Calculated properties

[MACE-MPA-0 (machine-learned potential)] Sc6Zn7 (space group R-3m): Voigt–Reuss–Hill shear modulus = 31.30 GPa, VRH-averaged elastic modulus E = 81.01 GPa, elastic tensor component C11 = 103.8 GPa, elastic tensor component C12 = 42.55 GPa, elastic tensor component C13 = 45.62 GPa, elastic tensor component C33 = 116.3 GPa
[GGA-PBEsol] V5Te4 (space group I4/m, #87), [001], [110] shear strain component = +0.75%: average nearest-neighbour interatomic distance = 2.623 Å, shortest Te–neighbor distance in the first coordination shell = 2.733 Å, longest Te–neighbour distance in the first coordination sphere = 2.807 Å
[GGA-PBEsol] zinc-blende HgSe (space group F-43m): bulk modulus = 52 GPa; vs expt.: bulk modulus = 51.6 GPa (zinc blende, high-pressure elastic constant measurement)
[r²SCAN] ordered Ge2.5Si1.5C3 (space group Cm, #8), biaxial ε_∥ = -1%, (001) plane: a-axis lattice constant = 23.50 Å, b = 3.215 Å, c-axis lattice parameter = 4.781 Å, D_calc = 4.869 g cm⁻³, average nearest-neighbour interatomic distance = 1.824 Å, shortest Ge–neighbor distance in the first coordination shell = 1.963 Å
[HSE06+BSE] NaLiGeTeO6 (space group R3, #146), constrained to the NaLiTiTeO6 lattice: binding energy of the first direct exciton = 1.153 eV, spectral position of the lowest-energy bright exciton = 4.258 eV, power reflection coefficient at 589 nm = 9.863 %, refractive index n (λ = 589 nm) = 1.916
[GGA-PBEsol] Sc2SSe2 (space group Immm, #71): m_e* = 0.42 mₑ
[PBEsol+DMFT] Fe4Ir3Ni (space group I4/mmm, #139) (remark: not the ground state): largest local d moment surviving at long times in the paramagnet = 1.353 μB, largest instantaneous d-shell magnetic moment = 2.211 μB, quasi-particle mass in units of the bare band mass = 2.550
[LDA] ordered GeSe0.5Te0.5 (space group Pmn2_1, #31), biaxial ε_∥ = +2.4%, (010) plane: hole effective mass (harmonic mean over directions) = 0.365 mₑ
[rSCAN] Re2GaC (space group P63/mmc): DOS near E_F (about ±0.2 eV) = 0.765 states/eV per atom
[PBEsol+DMFT] TiVN2 (space group R-3m, #166), ε_[11-20] = -1.2%, uniaxial: largest local d moment surviving at long times in the paramagnet = 0.713 μB, largest instantaneous d-shell magnetic moment = 1.917 μB, quasi-particle mass in units of the bare band mass = 1.782
[N12] ordered ZrTe0.5Se0.5 (space group P-1, #2) (remark: doubtful: it includes the strain energy of another functional's geometry): total energy with respect to the Pmc21-ordered phase = -40.99 meV atom⁻¹
[r2SCAN+D3(BJ)-ATM] Mo3Te4 (space group R-3, #148), ε_[0001] = -2%, uniaxial: strain energy = 0.993 meV atom⁻¹, uniaxial stress σ (positive in tension) = -0.585 GPa
[r²SCAN] Zr2Ta2C3 (space group C2/m, #12): formation energy = -0.92 eV per atom
[SevenNet-l3i5 (machine-learned potential)] Pb3Mg3S2Se4 (space group P-3m1, #164): formation energy = -0.85 eV per atom
[HSE06] CaZrO3 (calcium zirconate) (space group R-3c, #167), constrained to the SrZrO3 lattice: theoretical E_g (direct) = 5.289 eV
[LDA (VWN)] IrAg7 (space group Fm-3m, #225), external pressure of 3 GPa: DOS near E_F (about ±0.2 eV) = 0.417 states/eV per atom